Calculated properties

* SnSiO4(100) slab in P-42_1m, 4.5-Å-thick slab: PBEsol electron affinity χ 5.13 eV
* carbon (C) in R-3m, sheet, 2-layer slab: r2SCAN (remark: doubtful) E_vac − EF 4.32 eV [experiment: C (graphene, P63/mmc): work function = 4.34 eV (monolayer, film)]
* YLiSi(10-10) slab in P-62m, 6.0-Å-thick slab: PBEsol electron affinity χ 2.77 eV
* KC(100) slab in Immm, 4.7-Å-thick slab: PET-OMat-S (machine-learned potential) surface energy σ 0.26 J/m^2
* AgAl3(001) slab in C2/m, 9.6-Å-thick slab: LDA E_vac − EF 4.32 eV
* Al2B4P5N in Cm: PET-MAD-S 1.6 (machine-learned potential) Hill shear modulus 113.4 GPa, Hill-averaged Young's modulus 273.3 GPa, maximum zone-centre phonon frequency ω_max of the modelled cell 804.8 1/cm, mixing enthalpy with respect to P31m Al6P5N and P31m B6P5N 95.17 meV/atom, VRH Poisson's ratio 0.205, empirical-model Hv 17.13 GPa
* TiHf2NbSi4 in Pmmm: PBE theoretical E_gap 0.00 eV
* bcc potassium(111) slab, 7.6-Å-thick slab: PBE+D2 DOS near EF (about ±0.2 eV) 0.887 states/eV per atom
* Ti3Co in Pm-3m: PBEsol ρ_calc 5.808 g/cm3, mean nearest-neighbour distance 2.736 Å, unit-cell edge length a 3.869 Å, mean separation ⟨d⟩ between titanium and its 12 closest neighbors 2.736 Å, mean separation ⟨d⟩ between cobalt and its 12 closest neighbors 2.736 Å
* BaSrCuO3(010) slab in Imm2, 4.0-Å-thick slab: PBEsol surface energy σ 0.80 J/m^2
* orthorhombic osmium diboride(100) slab in Pmmn, 7.2-Å-thick slab: PBEsol DOS near EF (about ±0.2 eV) 0.316 states/eV per atom
* Ti3MoAl8 in Imm2, neutral Ti-on-Al antisite (site 1 of 8), 24-atom cell, from the pure elements: PET-OMat-S (machine-learned potential) formation energy 0.02 eV
* Al2PAs in R-3m, (11-20) surface, 12.7 Å film: RPBE E_vac − EF 4.48 eV
* AlIn3N4 in P-43m: PBEsol Hill shear modulus 64.55 GPa, Hill-averaged Young's modulus 169.4 GPa, mixing enthalpy with respect to F-43m AlN and F-43m InN 32.66 meV/atom, VRH Poisson's ratio 0.312, empirical-model Hv 9.747 GPa, polycrystalline P-wave velocity 6.123 km/s
* CeNiAs(11-20) slab in P6_3/mmc, 6.1-Å-thick slab: PBEsol surface energy σ 1.58 J/m^2
* HfSnSi2O8 in I-4m2: PET-MAD-S 1.6 (machine-learned potential) volume per atom 10.7 Å³ per atom
* BaSrHf2O6 in Cmmm: PBE volume per atom 14.5 Å³ per atom
* Pb4S3Se in R-3m: PBE volume per atom 27.8 Å³ per atom
* rock-salt TiC in Fm-3m, (001) surface, 12.9 Å film: r2SCAN+rVV10 (remark: doubtful: it includes the strain energy of another functional's geometry) surface energy σ 2.07 J/m^2 [experiment: TiC (Fm-3m): mean surface energy = 1.19 J/m² (face)]
* MgCd2Zn3O6 in C2: PBE+D3(BJ) bulk modulus B0 119 GPa
* β-LiAg(110) slab in Pm-3m, 13.4-Å-thick slab: PBE mean nearest-neighbour distance 2.724 Å, film thickness measured between the outermost atomic centers 11.56 Å, shortest interatomic distance 2.663 Å
* NiPt in R-3m, (11-20) surface, 8.0 Å film: LDA mean nearest-neighbour distance 2.497 Å, film thickness measured between the outermost atomic centers 6.584 Å, shortest interatomic distance 2.435 Å
* Ga2Al3PSb4 in Cm, neutral missing Sb atom (next to 1 Al and 3 Ga), 30 atoms per supercell: r2SCAN avg. 1NN radial relaxation around the defect (+ outward, − inward) -0.493 Å, largest displacement magnitude among host-lattice atoms 0.855 Å
* Co4Al3Fe in Im-3m: PBE net magnetization 0.62 μ_B/atom